Calculated properties

Formula; Symmetry; Functional; Result; experimental value
FeH2MnO4; Fdd2, #43; r2SCAN+U; magnetic moment 0.12 μB/atom; -
La2O(CN2)2; C2/c; r2SCAN+rVV10; volume 13.7 A^3/atom; volume = 13.86 Å³/atom (diffraction)
LiZnPO4; Pna21; r2SCAN meta-GGA; r2SCAN-calculated ε_inf 2.59; -
Co5Ni3B7; Imm2; r2SCAN meta-GGA; enthalpy of formation -0.24 eV atom⁻¹; -